{"compound": "Mn2Zn5", "system": "(001) surface slab, thickness ≈ 10 Å, indexed as {11-23} in the underlying hexagonal cell, Fe substituted for the outermost Mn", "method": "r²SCAN", "net magnetic moment μ [μB/atom]": 1.0}
{"compound": "orthorhombic TaMo2Si4", "space_group": "Amm2", "method": "MACE-MPA-0 (machine-learned potential)", "formation energy per atom [eV atom⁻¹]": -0.4}
{"compound": "La3Y3ScSe8", "space_group": "R-3m", "system": "neutral Sc-on-Se antisite (5-fold site), 30-atom cell", "method": "BEEF-vdW", "average DOS within approximately ±0.4 eV of the Fermi level [states/eV per atom]": 0.637}
{"compound": "MgMo4Ir5", "space_group": "P4/mmm", "system": "neutral Mo vacancy (site 2 of 2), 40-atom cell, from the pure elements", "method": "r²SCAN", "E_form [eV]": 3.1}
{"compound": "Ti2NbPt3", "space_group": "Imma", "system": "(001) surface, 5.9 Å film", "method": "PBEsol", "vacuum work function [eV]": 4.5}
{"compound": "orthorhombic MgGeN2", "space_group": "Pna21", "system": "W substituting for Mg, 1 in 8", "method": "HSE06", "calculated width of the largest electronic gap close to EF [eV]": 2.622, "calculated E_LUMO − E_HOMO [eV]": 0.557, "total spin moment per cell [μ_B]": 2, "experimental value": "MgGeN2 (Pna21): band gap = 4.28 eV (film, optical transmittance)"}
{"compound": "orthorhombic Ba2CdAsP", "space_group": "Ima2", "method": "PBEsol+D3(BJ)", "remark": "doubtful: it includes the strain energy of another functional's geometry", "Ba2CdAs2–Ba2CdP2 mixing energy (Ibam endmembers as reference) [meV atom⁻¹]": 1.777}
{"compound": "triclinic PbBi3Fe3TiO12", "space_group": "P1", "system": "neutral V_{O} defect (site 10 of 12), 40-atom supercell, referenced to the pure elements", "method": "PBEsol", "remark": "not the ground state", "E_form [eV]": 3.5}
{"compound": "(101) tetragonal YSeF surface", "space_group": "P4/nmm", "system": "film 10.1 angstroms in thickness", "method": "SevenNet-0 (machine-learned potential)", "surface formation energy [J/m^2]": 0.7}
{"compound": "tetragonal Au4Cu", "space_group": "I4/mmm", "method": "HSE06", "average DOS within approximately ±0.2 eV of the Fermi level [states/eV per atom]": 0.251}
{"compound": "(100) tetragonal ordered Cd0.25Hg0.5Zn0.25S surface", "space_group": "I-42m", "system": "film 11.5 angstroms in thickness", "method": "LDA", "valence band maximum below the vacuum level [eV]": 6.2}
{"compound": "monoclinic Sn2OF2", "space_group": "C2/m", "system": "neutral V_{O} defect, 30-atom supercell, referenced to the pure elements", "method": "HSE06", "remark": "doubtful: it includes the strain energy of another functional's geometry", "E_form [eV]": 3.9}